Within PET-OMAD-S (machine-learned potential), orthorhombic La2Sc3N5 (No. 71) is found to have a softest optical mode frequency at q = 0 (negative if unstable) of -55.99 cm-1.
Within r²SCAN+SOC, cubic HfSiO4 (No. 216) (under uniaxial strain of -1.2% in the [111] direction) is found to have a mean atomic volume of 22.9 A^3/atom. Measurements on unstrained HfSiO4 (I41/amd) find a volume of 10.73 Å³/atom (diffraction).
Within PBE+D3(BJ), CdSnO2 (P4/nmm) is found to have a mean atomic volume of 16.2 A^3/atom.
tetragonal CuGaSe2 (No. 141) was studied in DFT (LDA), where its calculated band gap equals 0.00 eV. As measured, CuGaSe2 (chalcopyrite, I-42d) has a band gap of 1.68 eV (300 K).